Calculated properties

DFT (r2SCAN) run on ordered Zr0.5Ti0.5Si in Pmc21, (0 1 0) slab, d_slab = 5.1 Å finished: work function = 3.94 eV
DFT (PBE) run on Mo2C in Pbcn, (001) surface, 5.2 Å film finished: work function = 3.27 eV; vs measured: Mo2C (phase not stated): work function 4.74 eV
DFT (PBEsol) run on SrCuFeO3 in Amm2, (0 1 0) slab, d_slab = 5.9 Å finished: work function = 3.76 eV
DFT (PBE) run on PtPdGeSi in Pmn21, (1 0 0) slab, d_slab = 5.3 Å finished: work function = 4.48 eV
vdW-DF-cx run on ordered Zr0.5Ti0.5N in P-6m2, (11-20) slab, d_slab = 4.6 Å finished: work function = 3.01 eV
DFT (LDA) run on NbW3S4Se4 in R3m, freestanding sheet, 2-layer-thick film (remark: doubtful) finished: work function = 5.49 eV
DFT (PBE) run on Na2Li4InSb in R-3m, (10-10) surface, 6.9 Å film finished: work function = 2.67 eV
DFT (r2SCAN) run on ordered CoGe0.4Si0.6 in C2/m, (1 0 0) slab, d_slab = 17.9 Å (remark: doubtful) finished: work function = 4.72 eV
SCAN run on CV2, (10-10) film, about 10 Å thick finished: work function = 3.32 eV
DFT (PBE) run on Cu2Sb, slab model of the (001) surface, approx. thickness 12 Å, As instead of the outermost Sb finished: work function = 4.50 eV
optB86b-vdW run on Ta2N in I41/amd, (110) surface, 4.6 Å film finished: work function = 4.05 eV
DFT (PBEsol) run on CeSi in Pnma, (0 1 0) slab, d_slab = 5.8 Å finished: work function = 3.25 eV
DFT (PBEsol) run on full-Heusler VCo2Sn, (1 1 0) slab, d_slab = 8.4 Å finished: work function = 4.57 eV
DFT (PBEsol) run on WCu in Cmme, (010) surface, 8.2 Å film finished: work function = 4.63 eV
DFT (PBE) run on Mn2CoNi in P4/mmm, (1 1 0) slab, d_slab = 6.1 Å finished: work function = 4.41 eV
DFT (LDA) run on ordered In0.5Ga0.5N in R-3m, (0 1 0) slab, d_slab = 9.5 Å finished: work function = 5.06 eV
DFT (r2SCAN) run on ω-Zr, (0001) slab, d_slab = 11.4 Å finished: work function = 3.22 eV; vs measured: Zr (phase not stated): work function 4.1 eV (polycrystal, Richardson value with fitted prefactor, thermionic emission)
DFT (PBEsol) run on β-ZrSi in Cmcm, (110) surface, 3.5 Å film finished: work function = 3.15 eV
DFT (LDA) run on orthorhombic PdSi, (1 0 0) slab, d_slab = 11.1 Å finished: work function = 4.97 eV
DFT (PBEsol) run on MgZr2TiBi2 in Immm, (1 0 0) slab, d_slab = 4.2 Å finished: work function = 3.62 eV
DFT (LDA) run on β-RuP4 in P-1, (001) surface, 4.6 Å film (remark: doubtful) finished: work function = 5.13 eV
DFT (PBE) run on ordered Hf0.5Zr0.5SeTe in C2/m, freestanding sheet, 2-layer-thick film finished: work function = 4.87 eV
RPBE run on PdTeSe in C2/m, (010) surface, 5.9 Å film finished: work function = 4.88 eV
DFT (PBE) run on AgCdSb in F-43m, (1 1 0) slab, d_slab = 4.6 Å finished: work function = 3.96 eV
DFT (PBE) run on Co in Fm-3m, (111) surface, 10.2 Å film finished: work function = 5.02 eV; vs measured: Co (fcc, Fm-3m): work function 5 eV
DFT (PBE) run on GaSe in P63/mmc, (11-20) slab, d_slab = 9.6 Å finished: work function = 5.02 eV; vs measured: GaSe (P-6m2): work function 5.2 eV (ultraviolet photoemission in ultrahigh vacuum)
DFT (PBE) run on ordered Hf0.5Zr0.5H2 in C2/m, (0 1 0) slab, d_slab = 3.5 Å finished: work function = 2.78 eV
DFT (PBE) run on CdI2-type TiTe2, freestanding sheet, 2-layer-thick film finished: work function = 4.80 eV; vs measured: TiTe2 (1T-CdI2 type, P-3m1): work function 5.5 eV ((001) face, very-low-energy electron diffraction)
DFT (PBEsol) run on NbSi2, slab model of the (0001) surface, approx. thickness 9 Å, Ta instead of the outermost Nb finished: work function = 4.22 eV
PBE+D3(BJ) run on Al2NP in R-3m, (11-20) slab, d_slab = 7.8 Å finished: work function = 4.56 eV
optB88-vdW run on PbSiGe2 in P3m1, (11-20) slab, d_slab = 6.2 Å finished: work function = 4.03 eV
DFT (r2SCAN) run on TiRuO4 in Cmmm, (0 1 0) slab, d_slab = 6.7 Å finished: work function = 5.80 eV